Calculated properties

HfIrAu in P63/mmc; GGA-PBE; volume: 18 Å^3/atom
monoclinic LiFePO5 in C2/m; r2SCAN+U; maximum on-site magnetic moment: 3.73 μ_B; saturation magnetization: 0.00 T; energy of the lowest non-ferromagnetic order relative to the ferromagnetic state: -61 meV per magnetic atom
monoclinic PtCr2O8 in C2/m; r2SCAN+rVV10; volume: 13 Å^3/atom
orthorhombic K2SnAs2 in Ibam; r2SCAN+rVV10; ρ: 3.48 g cm⁻³; E_hull (compound itself excluded from the hull): 14 meV atom⁻¹; energy of cohesion: 2.82 eV per atom
Mg3CrN4 in Pmn21, pair: Cr Mg; PET-OMATPES, in a cluster expansion on structures that the potential relaxed and DFT didn't (remark: or higher); order–disorder transition temperature from an MLIP-based cluster expansion: 4000 K; T for full site disorder (MLIP-based CE): 4000 K
orthorhombic lithium orthoantimonate (Li3SbO4) in Cmcm; r²SCAN; formation energy per atom: -1.9 eV per atom
orthorhombic FeVF6 in Imma; r2SCAN+U; formation energy per atom: -2.9 eV per atom
cubic InTaF6 in Fm-3m; r²SCAN; formation energy per atom: -3.1 eV per atom
LiGaO2 in P41212; HSE; theoretical Eg: 5.1 eV [experiment: LiGaO2 (Pna21): band gap 5.6 eV (powder, optical band gap)]
hexagonal HfCo5 in P63mc; r²SCAN; volume: 12 Å^3/atom
rhombohedral BAsO3 in R3; r²SCAN; ρ: 1.39 g cm⁻³; E_hull (compound itself excluded from the hull): 42 meV atom⁻¹
orthorhombic Cr3Pt in Cmcm; r²SCAN; volume: 14 Å^3/atom [experiment: Cr3Pt (Pm-3n): volume 13.03 Å³/atom (diffraction)]
tetragonal Na2Mn2CuP2Cl in P4/nmm; r2SCAN+rVV10; formation energy per atom: -0.9 eV per atom
monoclinic molybdenum(V) oxide (Mo2O5) in C2/c; r2SCAN+U; maximum on-site magnetic moment: 1.52 μ_B; saturation magnetization: 0.00 T; energy of the lowest non-ferromagnetic order relative to the ferromagnetic state: -4 meV per magnetic atom
cubic Os3Rh in Pm-3m; GGA-PBE; B0: 362 GPa
MgMnBrCl3 in Cc; r2SCAN+U+rVV10; formation energy per atom: -1.8 eV per atom
triclinic WMoOBr3Cl4 in P1; r2SCAN+rVV10; maximum on-site magnetic moment: 1.91 μ_B; saturation magnetization: 0.00 T
NaCr2O4 in C2/m; GGA-PBE; volume: 12 Å^3/atom
orthorhombic strontium selenogallate (SrGa2Se4) in Cccm; r2SCAN+rVV10; volume: 27 Å^3/atom
marcasite iron ditelluride; r²SCAN; current spin polarization along the optimal direction: 0.0 %; maximal altermagnetic spin-splitting energy: 0.00 eV; average altermagnetic (AM) splitting of opposite-spin bands: 0.000 eV
cubic titanium difluoride (TiF2) in Fm-3m; r2SCAN+U (remark: the magnetic order is undecided); maximum on-site magnetic moment: 1.49 μ_B; saturation magnetization: 0.68 T; energy of the lowest non-ferromagnetic order relative to the ferromagnetic state: 0.0 meV per magnetic atom
trigonal Ba2MnRhO6 in P-3m1; r2SCAN+U; formation energy per atom: -2.2 eV per atom
rhombohedral Rb3Mn2OsH9 in R-3m; r2SCAN+rVV10; ρ: 4.38 g cm⁻³; E_hull (compound itself excluded from the hull): 23 meV atom⁻¹; energy of cohesion: 2.85 eV per atom
monoclinic cobalt phosphosulfide (CoPS) in P21/c; r²SCAN; volume: 13 Å^3/atom